Compound; Symmetry; System; Method; Remark; Volume [Å3/atom]; experiment
Ag9 In2 Sb1; P2/m; -; DFT-PBEsol; -; 18.0; -
Ce1 Pt1 Si2; Cmcm; under biaxial strain of +0.5% in the (100) plane; DFT-PBE; -; 19.1; unstrained Ce1 Pt1 Si2 (Cmcm): volume = 18.99 Å³/atom (diffraction)
Al1 Ti1; P6̄m2; under biaxial strain of -1% in the (0001) plane; DFT-PBE; -; 16.5; -
WV3Si2Ge2; Pm; -; DFT-PBEsol; -; 13.9; -
C1 N2 Ti3; P3̄m1; under biaxial strain of +1.6% in the (0001) plane; MACE-MPA-0 (machine-learned potential); -; 10.0; -
rutile HfO₂; P4₂/mnm; under biaxial strain of -1.5% in the (001) plane; DFT (LDA); -; 11.8; unstrained HfO2 (P21/c): volume = 11.53 Å³/atom (diffraction)
Ag2 As1 Mn2 Sb1; P4mm; -; PET-OMat-S (machine-learned potential); -; 18.8; -
O4 Si1 W1; F4̄3m; pressurized to 1.5 GPa; DFT-PBEsol; doubtful; 21.7; -
Hf1 N4 Ti2 Zr1; Cmmm; under biaxial strain of +3% in the (001) plane; PET-OMAD-S (machine-learned potential); -; 11.0; -
Cd5Zn3SSe7; R3m; -; vdW-DF-cx; -; 26.5; -
Ge3 Sn5; P4̄3m; under biaxial strain of +2.4% in the (001) plane; DFT-PBEsol; -; 30.8; -
O6 Pb1 Sr1 Ti2; I4̄2m; under biaxial strain of +4.5% in the (001) plane; PET-OMAD-S (machine-learned potential); -; 12.6; -
Al5 N6 Y1; C2/m; -; PET-OMat-S (machine-learned potential); -; 9.6; -
Cu1 In1 S1 Se1; R3m; -; DFT-PBE; -; 23.5; -
cubic Bi₂Sn₂O₇; -; -; DFT-r2SCAN; -; 13.7; -
Ag1 Cu1 S1; Cmcm; under biaxial strain of -3.6% in the (010) plane; DFT (LDA); doubtful: it relaxed to a cell whose proportions differ from the given one's by over 8%; 15.7; unstrained Ag1 Cu1 S1 (Cmcm): volume = 18.00 Å³/atom (diffraction)
S2 Sn1; I4̄2d; -; PET-MAD-S 1.6 (machine-learned potential); doubtful: it relaxed to a cell whose proportions differ from the given one's by over 8%; 28.2; -
C3 Nb1 Ta2; P3̄m1; pressurized to 3 GPa; DFT-PBE; -; 11.1; -
Al1 As5 Ga2 In2; Imm2; -; PET-MAD-S 1.6 (machine-learned potential); -; 25.0; -
SnSi6C7; R3m; -; MACE-MPA-0 (machine-learned potential); -; 11.3; -
tetragonal scheelite BiVO₄; -; +1.5% uniaxial deformation along [110]; DFT-PBEsol; -; 12.7; unstrained BiVO4 (Pbcn): volume = 13.51 Å³/atom (diffraction)
Ag5 Br4 F1; I4/mmm; pressurized to 3 GPa; PET-MAD-S 1.6 (machine-learned potential); -; 22.3; -
Rb2IBr; P4/mmm; -; SevenNet-0 (machine-learned potential); -; 41.0; -
LaScAl2O6; R32; -; DFT-PBE; -; 10.5; -